| compound | symmetry | case | lab value | method | calculated E_g [eV] |
|---|---|---|---|---|---|
| NaLaAuBi | F-43m | - | - | r2SCAN+rVV10 | 0.3 |
| stannite Cu2CdGeSe4 | - | - | band gap 1.29 eV (stannite, 300 K, indirect) | HSE | 0.9 |
| MgZnAs2 | Pca21, No. 29 | - | - | HSE | 1.1 |
| K5CuO2(O2) | Cc | - | - | r2SCAN+U | 2.0 |
| WMoO6 | P1, No. 1 | - | - | r2SCAN+U | 2.2 |
| Pd2HfS4 | I41/a, No. 88 | - | - | r²SCAN | 0.7 |
| KTlIn2Se4 | I422, No. 97 | - | - | r2SCAN+rVV10 | 2.4 |
| MgAuAl | P4/nmm, No. 129 | - | - | r²SCAN | 0.0 |
| Mg3CdTe4 | P-4m2, No. 115 | - | Mg3CdTe4 (alloy, F-43m): band gap 2.8 eV (film) | DD-r2SCANH with spin-orbit coupling | 3.1 |
| GeSb2Te4 | Pnma, No. 62 | - | - | HSE | 0.3 |
| wurtzite GeSi | P63mc, No. 186 | - | Si0.5Ge0.5 (alloy, amorphous): optical gap 1.43 eV (film, hydrogenated a-Si,Ge:H, about 50 at.% Ge, magnetron sputtered, Tauc plot) | HSE06 with spin-orbit coupling | 0.9 |
| B2O3 | Cmcm, No. 63 | - | B2O3 (amorphous): optical gap 7.2 eV | r²SCAN | 6.2 |
| Ag2MgGeTe4 | I-4 | - | - | HSE | 1.1 |
| Cs4Te3S3 | P1 | start: r²SCAN | - | GW (G0W0@r2SCAN) | 2.3 |
| NaTaWO6 | P3, No. 143 | - | - | r2SCANh | 5.2 |
| Ta4WRu | Cmmm | - | - | r²SCAN | 0.0 |
| K2SrV4O12 | P4/nbm, No. 125 | - | - | r²SCAN | 3.4 |
| pseudobrookite MgTi2O5 | - | - | band gap 3.6 eV (298 K) | HSE | 4.5 |
| BaSrCeO4 | Pmc21, No. 26 | - | - | HSE | 4.2 |
| chalcopyrite ZnGeN2 | - | - | ZnGeN2 (orthorhombic, Pna21): band gap 3.3 eV (direct) | HSE | 3.0 |
| double perovskite Ba2MgWO6 | - | - | - | r2SCANh | 4.2 |
| Rb2PtSe2 | Immm, No. 71 | - | - | HSE | 2.1 |
| PbTi3O7 | P21/m | - | - | r2SCANh | 3.2 |
| CaYFeO4 | Cmc21, No. 36 | - | - | r2SCAN+U | 2.4 |